First-principles data

Ruddlesden-Popper Al$_{2}$Sm$_{2}$SrO$_{7}$ | HSE06 hybrid DFT | maximum atom-resolved spin moment: 4.958 μB
NiK$_{2}$Cl$_{5}$ in I4mm | HSE06 hybrid DFT | maximum atom-resolved spin moment: 0.962 μB
RbMnP in P4/nmm | HSEsol (remark: doubtful: the result may owe much to the strain of another method's geometry) | maximum atom-resolved spin moment: 3.358 μB [experiment: ordered moment 3.87 μB (powder, for Mn, 12.5 K, neutron diffraction)]
Cu$_{5}$Co$_{2}$ in Immm, (100) surface, 6.1 Å thick | DFT-LDA | maximum atom-resolved spin moment: 1.684 μB
V$_{2}$MgO$_{5}$ in Cmcm | AM05 | maximum atom-resolved spin moment: 0.989 μB
NiCuSrF$_{6}$ in C2, (100) surface, 10.8 Å thick | HLE16 | maximum atom-resolved spin moment: 1.648 μB
monoclinic ScBi2AlO6 in P2_1/c, Si(Bi) center, 1 in 8 | HSE06 hybrid DFT (remark: doubtful: differences from other cells or methods may come from unequal k-meshes, smearings or other settings) | maximum atom-resolved spin moment: 0.179 μB
Ga$_{2}$Mn$_{2}$Se$_{5}$ in P$\bar{3}$m1, free-standing 2D crystal, 1-layer slab | HSE06 hybrid DFT (remark: not the ground state) | maximum atom-resolved spin moment: 4.596 μB
L12 FePd3 in Pm-3m, Ta substituting for Pd, 1 in 24 | MGGAC | maximum atom-resolved spin moment: 3.518 μB
CrN2 in P-6m2, (11-20) surface, 9.4 Å film | DFT (PBEsol) | maximum atom-resolved spin moment: 1.790 μB
RuSr$_{2}$KO$_{5}$ in Immm | HISS (remark: not the ground state) | maximum atom-resolved spin moment: 1.934 μB
BaNiF4 in Cmc21, (010) surface, 14.4 Å film | r2SCAN meta-GGA | maximum atom-resolved spin moment: 1.770 μB
SnMnF$_{6}$ in P$\bar{1}$ | r2SCAN meta-GGA | maximum atom-resolved spin moment: 4.427 μB
high-pressure Ama2 LiBH$_{4}$, neutral Cu$_{i}$, simulation box of 48 atoms | r2SCAN meta-GGA | maximum atom-resolved spin moment: 0.122 μB
HfCrCN in P3m1 | N12-SX | maximum atom-resolved spin moment: 2.671 μB
ScUS$_{3}$ in Cmcm | HSE12 | maximum atom-resolved spin moment: 2.381 μB
VTa$_{2}$O$_{6}$ in P$\bar{3}$1m, (11$\bar{2}$0) surface, 7.7 Å thick | PBEsol+SOC | maximum atom-resolved spin moment: 2.100 μB | magnitude of the largest atomic orbital magnetic moment: 0.059 μB
AgCN$_{4}$H$_{4}$ in P$\bar{1}$, neutral v$_{H}$ (site 3 of 4), simulation box of 40 atoms | DFT-LDA (remark: doubtful: differences from other cells or methods may come from unequal k-meshes, smearings or other settings) | maximum atom-resolved spin moment: 0.582 μB
Zn$_{4}$FeSc in F$\bar{4}$3m | HSE06 hybrid DFT | maximum atom-resolved spin moment: 2.728 μB
RuBaO$_{4}$ in I4$_{1}$/a | AM05 (remark: not the ground state) | maximum atom-resolved spin moment: 1.016 μB
CuSr$_{2}$Ge$_{2}$O$_{7}$ in P$\bar{4}$2$_{1}$m, (100) surface, 4.1 Å thick | DFT (PBEsol) | maximum atom-resolved spin moment: 0.534 μB
LaTaO4 in Cmc21, Pd substituting for Ta, 25% Pd | WC (remark: doubtful: the cells may be in different spin or electronic states, so their differences needn't come from the stated change) | maximum atom-resolved spin moment: 0.595 μB
PtCeBa$_{2}$O$_{6}$ in Fm$\bar{3}$m, neutral v$_{Ce}$, simulation box of 40 atoms | r2SCAN meta-GGA | maximum atom-resolved spin moment: 0.370 μB
LaIrSbO6 in P312, (11-20) surface, 7.9 Å film | HSEsol | maximum atom-resolved spin moment: 0.613 μB
Ru$_{3}$Sr$_{2}$O$_{8}$ in C2/m, (110) surface, 5.4 Å thick | HISS | maximum atom-resolved spin moment: 1.404 μB
EuVO4, (001) film, about 11 Å thick | HSEsol | maximum atom-resolved spin moment: 5.963 μB
NpBr3 in P63/m, (0001) surface, 8.7 Å film | r2SCAN meta-GGA | maximum atom-resolved spin moment: 3.949 μB
CrCuBaTe$_{3}$ in P2$_{1}$/m | r2SCAN meta-GGA | maximum atom-resolved spin moment: 3.349 μB
NiBa$_{2}$F$_{6}$, slab cut parallel to the (0001) plane, film thickness ~9 Å, plane indexed on the ordered lattice, Sr replacing the outermost Ba atoms | HSE06 hybrid DFT | maximum atom-resolved spin moment: 1.771 μB
GdSi in Pnma, (010) surface, 3.8 Å thick | HSE06 hybrid DFT | maximum atom-resolved spin moment: 7.104 μB
Pr$_{2}$S$_{2}$Te in I4/mmm | r2SCAN meta-GGA | maximum atom-resolved spin moment: 1.891 μB
FeVO4 in Imma | SCAN+rVV10 | maximum atom-resolved spin moment: 4.054 μB [experiment: FeVO4 (P-1): ordered moment 4.51 μB (for Fe, the largest of three sites, along the ellipse's major axis, at 2 K, by neutron diffraction)]